Computed values

DFT-PBE run on aluminium antimonide finished: cell volume per atom = 30.1 Å3/atom [measured: volume = 28.86 Å³/atom (diffraction)]
SevenNet-0 (machine-learned potential) run on TaSbO5 (I4mm) finished: cell volume per atom = 18.9 Å3/atom
r²SCAN+rVV10 run on rhombohedral AgMo (#166) finished: cell volume per atom = 16.0 Å3/atom
MACE-MPA-0 (machine-learned potential) run on Ag2TaNbO6 (R3) finished: cell volume per atom = 12.7 Å3/atom
DFT-PBE run on tetragonal Li3Na2F5 (#139) finished: cell volume per atom = 10.6 Å3/atom
MACE-MPA-0 (machine-learned potential) run on tetragonal InPd5As (#123), +2% biaxial strain in the (001) plane finished: cell volume per atom = 17.0 Å3/atom
DFT-PBE run on rhombohedral Cd2STe (#160), +3% uniaxial strain along [1-100] finished: cell volume per atom = 31.7 Å3/atom
MACE-MPA-0+D3(BJ) (machine-learned potential) run on orthorhombic Mo2Se3Te (#44), +3% biaxial strain in the (010) plane finished: cell volume per atom = 22.3 Å3/atom
DFT-PBE run on KLaHf2O6 (P4/mmm) finished: cell volume per atom = 14.1 Å3/atom
PET-OMat-S (machine-learned potential) run on tetragonal GeSb2Se2Te2 (#119) finished: cell volume per atom = 29.9 Å3/atom
WC run on cesium hexaiodostannate(IV) double perovskite finished: cell volume per atom = 40.9 Å3/atom [measured: volume = 43.67 Å³/atom (293 K, diffraction)]
DFT (LDA) run on Ga2AsBr (R3m), +1% biaxial strain in the (0001) plane finished: cell volume per atom = 26.4 Å3/atom
DFT-r2SCAN run on Sc2InGaN4 (P21/m), -2.4% biaxial strain in the (001) plane finished: cell volume per atom = 10.8 Å3/atom
DFT (LDA) run on Au2Ag3Cu3 (P4mm) finished: cell volume per atom = 14.3 Å3/atom
DFT-r2SCAN run on orthorhombic Ta2NbHf2C5 (#44) finished: cell volume per atom = 11.6 Å3/atom
DFT-PBEsol run on orthorhombic Nb2ScKO6 (#38) finished: cell volume per atom = 12.8 Å3/atom
PET-OMat-S (machine-learned potential) run on trigonal GaAl2NP2 (#156) finished: cell volume per atom = 17.7 Å3/atom
PBEsol+U run on tetragonal VPb2ScO6 (#123) finished: cell volume per atom = 12.4 Å3/atom
DFT-PBE run on tetragonal Al3NSb2 (#119) finished: cell volume per atom = 21.6 Å3/atom
SevenNet-0 (machine-learned potential) run on RuNiGeSi (Pmn21) finished: cell volume per atom = 13.8 Å3/atom
PET-OMat-S (machine-learned potential) run on rhombohedral In3AlO6 (#146), +1.6% biaxial strain in the (0001) plane finished: cell volume per atom = 12.2 Å3/atom
DFT-PBEsol run on rhombohedral AlGa2InO6 (#146), +3% uniaxial strain along [1-100] finished: cell volume per atom = 10.3 Å3/atom
r²SCAN+rVV10 run on Cd2GeSiO6 (R3), +2.4% uniaxial strain along [0001] finished: cell volume per atom = 10.9 Å3/atom
GFN1-xTB (tight binding) run on monoclinic MoWS2Se2 (#6), +3% uniaxial strain along [100] finished: cell volume per atom = 18.4 Å3/atom
DFT-r2SCAN run on orthorhombic tantalum(V) oxide (#65) finished: cell volume per atom = 13.9 Å3/atom [measured: Ta2O5 (Pmmm): volume = 12.73 Å³/atom (diffraction)]
MACE-MPA-0 (machine-learned potential) run on rutile GeO2 (P42/mnm), at 9 GPa finished: cell volume per atom = 9.3 Å3/atom [measured: GeO2 (P42/mnm) at ambient pressure: volume = 9.22 Å³/atom (diffraction)]
DFT-PBEsol run on trigonal HgMg3STe3 (#156) finished: cell volume per atom = 30.8 Å3/atom
PET-OMAD-S (machine-learned potential) run on monoclinic Al10Co3PtRh (#6) finished: cell volume per atom = 15.5 Å3/atom
PET-MAD-S 1.6 (machine-learned potential) run on Ge3Si (Cm), -3% biaxial strain in the (001) plane finished: cell volume per atom = 21.3 Å3/atom
PET-OMat-S (machine-learned potential) run on monoclinic Ti2CN (#12), R-3m order finished: cell volume per atom = 9.9 Å3/atom
PBE+D3(BJ) run on ScB7N8 (Pmm2) finished: cell volume per atom = 9.7 Å3/atom
DFT-PBEsol run on LuInGa2O6 (P-3m1) finished: cell volume per atom = 11.6 Å3/atom